DFT results

La5Sn3I in P63/mcm, Te substituting for I, 1 in 4 | r2SCAN | density of states within about 0.4 eV of the Fermi level 0.773 states/eV per atom
Ga3La in P6_3/mmc, Pb incorporated on the Ga sublattice, 1 in 18 | HSE06 | density of states within about 0.4 eV of the Fermi level 0.234 states/eV per atom
Sn4S3Se2Te3 in P3m1, neutral S-on-Sn antisite (site 2 of 4), 36-atom cell | HSE06+D3(BJ) | density of states within about 0.4 eV of the Fermi level 0.116 states/eV per atom
AgCuO4Ru in Imma | PBEsol (remark: doubtful: it relaxed to a cell whose proportions differ from the given one's by over 8%) | density of states within about 0.4 eV of the Fermi level 0.607 states/eV per atom | spin polarisation near the Fermi level -1.46 % | largest spin moment on one atom 0.554 μB
MnPd9Ga2 in P4/mmm, neutral Mn-on-Pd antisite (site 2 of 4), 48-atom cell | PBEsol (remark: not the ground state) | density of states within about 0.4 eV of the Fermi level 0.710 states/eV per atom | spin polarisation near the Fermi level 11.21 % | net spin moment of the cell 20.48 μB | largest spin moment on one atom 3.812 μB
WZn6 in Fm-3m, Ta incorporated on the W sublattice, 1 in 4 | LDA | density of states within about 0.4 eV of the Fermi level 0.595 states/eV per atom
Fe3Ge in Pm-3m | N12 | density of states within about 0.4 eV of the Fermi level 0.967 states/eV per atom | spin polarisation near the Fermi level -57.11 % | largest spin moment on one atom 2.091 μB [lab value: ordered moment = 2.2 μB (for Fe, by magnetisation measurements)]
Au8Ca3Si3 in P-1, neutral Si monovacancy (5-fold site), 28-atom cell | r2SCAN | density of states within about 0.4 eV of the Fermi level 0.325 states/eV per atom
Sc9In3O2 in P-3m1, N substituting for O, 1 in 4 | SG4 | density of states within about 0.4 eV of the Fermi level 0.883 states/eV per atom
PtSnTa4Te12 in P-1 | r2SCAN+D3(BJ) | density of states within about 0.4 eV of the Fermi level 0.510 states/eV per atom | energy of mixing from PtTa2Te6 and SnTa2Te6 in the C2/m structure 8.287 meV/atom
CrHfPt6 in P4/mmm, Zr incorporated on the Hf sublattice, 1 in 4 | PBEsol | density of states within about 0.4 eV of the Fermi level 0.863 states/eV per atom | spin polarisation near the Fermi level 53.86 % | net spin moment of the cell 11.54 μB | largest spin moment on one atom 2.978 μB
Au2Ga2Sb in P63/mmc, neutral Sb-on-Au antisite, 30-atom cell | LDA (VWN) | density of states within about 0.4 eV of the Fermi level 0.354 states/eV per atom